First-principles data

Calculations on B2 PdCu with PBE yield an atomic volume of 14 Å³ per atom. In the lab, it shows a volume of 13.34 Å³/atom (diffraction).
With PBEsol, we obtain for delafossite CuRhO2 in R-3m an atomic volume of 12 Å³ per atom. Measurements on it find a volume of 11.71 Å³/atom (diffraction).
Calculations on B2 In1 N2 P1 in P3m1 with LAK yield an atomic volume of 11 Å³ per atom.
With GFN1-xTB (tight binding), we obtain for boron nitride in F-43m (+3% biaxial strain parallel to (110)) an atomic volume of 6 Å³ per atom. In the lab, unstrained BN (F-43m) shows a volume of 5.91 Å³/atom (diffraction).